r²SCAN run on MgPdF4 in Cmmm finished: calculated band gap E_g = 0.0 eV
HISS+SOC run on BaPd2Sn2(100) slab in P4/nmm, 4.7 Å film finished: calculated band gap E_g = 0.0 eV
HISS run on Mg2Cu3P(10-10) slab in P63/mmc, 12.9 Å film finished: calculated band gap E_g = 0.0 eV
v2-sregTM run on ordered Zr0.5Ti0.5PtSi(010) slab in Pmc21, 14.9 Å film finished: calculated band gap E_g = 0.0 eV
LAK run on La6Hf2Sc in Immm finished: calculated band gap E_g = 0.0 eV
r2SCAN+rVV10 run on AgCo2NiF8 in Cmmm, (100) surface, 9.9 Å film (remark: not the ground state) finished: calculated band gap E_g = 0.0 eV
r²SCAN run on TiO2 in P63/mmc finished: calculated band gap E_g = 3.8 eV [experiment: TiO2 (tetragonal): band gap 3.05 eV]
GW (G0W0@r2SCAN) run on CsRbPtBi2 in Cmcm finished: calculated band gap E_g = 0.8 eV
HSE06 run on Na5RuO4 in C2/m finished: calculated band gap E_g = 3.0 eV
GGA-PBEsol run on CdSnO3(010) slab in P21/m, 11.4 Å film finished: calculated band gap E_g = 0.8 eV [experiment: bulk CdSnO3 (Pnma): band gap 3.0 eV (powder)]
TASK run on ordered Cs0.4Li0.6At in C2/m finished: calculated band gap E_g = 5.5 eV
r2SCAN+SOC run on Nb2WMo6 in C2/m finished: calculated band gap E_g = 0.0 eV